First-principles data

Experiment gives unstrained InAgO2 (3-layer polytype, R-3m) a smallest direct gap of 3.0 eV (powder, diffuse reflectance). delafossite InAgO2 (R-3m) (+3.38% shear strain between [1-100] and [11-20]) was studied in HSE06, where its calculated lowest direct bandgap equals 2.507 eV, its total energy per atom referenced to zero strain equals 2.950 meV/atom and its shear component of the stress tensor equals 1.839 GPa.
Within SevenNet-0 (machine-learned potential), Y3Co7Pt2 (R-3m) is found to have an elastic stiffness c44 of 33.29 GPa, an isotropic Poisson ratio (VRH) of 0.393, an aggregate compressional wave velocity VP of 4.046 km s⁻¹, a S-wave velocity of the polycrystalline material of 1.698 km s⁻¹ and a Debye temperature ΘD from the average sound velocity of 231.3 K.
In the lab, unstrained BaSi2 (P-3m1) shows a volume of 25.20 Å³/atom (diffraction). Within PBEsol, trigonal barium disilicide (under biaxial strain of -0.75% in the (11-20) plane) is found to have a mean atomic volume of 24.2 Å³ per atom.
Within HSE06, beta-tungsten trioxide (Pbcn) (under biaxial strain of -1% in the (001) plane) (remark: doubtful) is found to have an orientationally averaged effective hole mass (harmonic average) of 1.696 mₑ.
Within r2SCAN, Nb3In (Pm-3n) (+1.5% strain along [110], no Poisson relaxation) is found to have a mean nearest-neighbor separation of 2.735 Å, a shortest In–neighbor distance in the first coordination shell of 2.971 Å and a maximum distance from In to its first-shell neighbors of 3.000 Å.
Ir3SiO8 (Immm) (lattice parameters set to Ir3RuO8 values) was studied in HSE06, where its DOS near EF (about ±0.4 eV) equals 0.279 states/eV per atom.
Within r2SCAN, La2OsRhSi4 (Amm2) (uniaxial [100] strain of +2%) is found to have a unit cell dimension a of 4.216 Å, a lattice constant b of 4.247 Å, a lattice constant c of 17.18 Å, a crystallographic density Dx of 7.376 g/cm3, a mean nearest-neighbor separation of 2.604 Å and a shortest Os–neighbor distance in the first coordination shell of 2.396 Å.
Within PBEsol, FeAs3O7 (C2221) (remark: not the ground state) is found to have a crystallographic density Dx of 5.414 g/cm3, a mean nearest-neighbor separation of 1.909 Å, a unit cell dimension a of 7.118 Å, a lattice constant b of 9.678 Å, a lattice constant c of 6.991 Å and a mean first-shell distance ⟨R⟩ for the As site of 2.183 Å.
When PbS (halite, Fm-3m) is measured, the electron mass is 0.16 m_e. lead sulfide (PbS) (Cmcm) was studied in rev-vdW-DF2, where its electron band mass equals 0.23 mₑ.
ZrTiPt2Si2 (R3m) was studied in HSE06, where its mean atomic volume equals 17.7 Å³ per atom.
MgCdZnS3 (P63mc) was studied in PBEsol, where its electron band mass equals 0.17 mₑ.
Within PBEsol+SOC, UNiP2 (P4/nmm) (+1% biaxial strain in the (001) plane) is found to have a calculated Eg of 0.00 eV.
In the lab, CuTe (Pmmn) shows a formation enthalpy of -23.6 kJ/mol (powder, 298 K, emf). CuTe (P42/mnm) was studied in PBEsol, where its E_f equals 0.03 eV atom⁻¹.
Y2MnZrS6 (R3) (+0.8% biaxial strain in the (10-10) plane) was studied in r2SCAN, where its mean atomic volume equals 23.2 Å³ per atom.
Within vdW-DF2, La3Li2Sn2 (Immm) is found to have a DOS near EF (about ±0.2 eV) of 1.015 states/eV per atom.
Within r2SCAN+rVV10, WTiO4 (I41md) (remark: doubtful: the average over energy may be far from the value at the Fermi level itself, and can even change the other way) is found to have a DOS near EF (about ±0.4 eV) of 0.516 states/eV per atom.
Li3TaS3Te (R3m) was studied in MACE-MPA-0 (machine-learned potential), where its elastic stiffness c44 equals 10.63 GPa, its isotropic Poisson ratio (VRH) equals 0.266, its aggregate compressional wave velocity VP equals 2.884 km s⁻¹, its S-wave velocity of the polycrystalline material equals 1.628 km s⁻¹ and its Debye temperature ΘD from the average sound velocity equals 172.4 K.
Within LDA, ScCuNiGe2 (I-4m2) is found to have a DOS near EF (about ±0.2 eV) of 0.419 states/eV per atom.
VAu6Zn (P4/mmm) was studied in LDA, where its DOS near EF (about ±0.4 eV) equals 0.670 states/eV per atom and its maximum site-projected spin moment equals 2.285 Bohr magnetons.
Ag3AlGa2S6 (P31c) (+1.6% uniaxial strain along [11-20]) was studied in HSE06, where its calculated lowest direct bandgap equals 2.249 eV.
CsAuC2 (P42/mmc) was studied in WC, where its calculated lowest direct bandgap equals 1.917 eV.
SrNiPdSi (P-6m2) was studied in SevenNet-0 (machine-learned potential), where its E_f equals -0.59 eV atom⁻¹.
Bi2TlS4Cl (C2/m) (at 1.5 GPa) was studied in PBEsol, where its mean atomic volume equals 22.6 Å³ per atom.
Within HSE06, CoNi (Pnma) (remark: doubtful: the cell isn't fully relaxed) is found to have a calculated Eg of 0.00 eV.